DFT results

FeAu2In [#47], uniaxial strain ∥ [100]: +1.5%
functional: BEEF-vdW
near-Fermi-level density of states (DOS, window half-width ≈ 0.4 eV): 0.613 states/eV per atom
highest spin magnetic moment among all atomic sites: 2.596 Bohr magnetons

Al4Te4BrClI2 [P1]
functional: B3LYP
calculated direct gap Eg,dir: 3.249 eV

Mo4Mn5CrCo2 [#12]
functional: GGA-PBEsol
bulk modulus B0: 302 GPa

Ge4SeTe3 [Pm], -1.6% uniaxial strain along [100]
functional: HSE12s
calculated direct gap Eg,dir: 0.630 eV

Ti2FeIr2CuGa2 [P-4m2], -1% biaxial strain in the (001) plane
functional: PBEsol+SOC
near-Fermi-level density of states (DOS, window half-width ≈ 0.2 eV): 0.530 states/eV per atom
highest spin magnetic moment among all atomic sites: 0.920 Bohr magnetons
largest magnitude of the atomic orbital moment μL: 0.014 Bohr magnetons

MnFe2Ni [#123], +0.8% isotropic strain within the (001) plane
functional: vdW-DF-cx
remark: doubtful
calculated bandgap: 0.00 eV

ordered LiHf0.5Zr1.5N3 [#8], at 6 GPa
functional: r²SCAN
mean atomic volume: 11.3 Å3/atom

MgTiN2 [#166]
functional: r²SCAN
mean atomic volume: 9.8 Å3/atom

YAlCO [#186]
functional: GGA-PBEsol
mean atomic volume: 13.2 Å3/atom

Hf2VC2N [Imm2]
functional: r²SCAN+SOC
near-Fermi-level density of states (DOS, window half-width ≈ 0.2 eV): 0.393 states/eV per atom

Ti2NbWCo4Al4 [#8]
functional: SevenNet-l3i5 (machine-learned potential)
remark: without LO-TO splitting
highest-frequency Γ mode without LO–TO splitting: 390 cm-1

3R-AgAlO2
functional: r²SCAN
mean atomic volume: 11.0 Å3/atom
measured: AgAlO2 (P63/mmc): volume 11.09 Å³/atom (diffraction)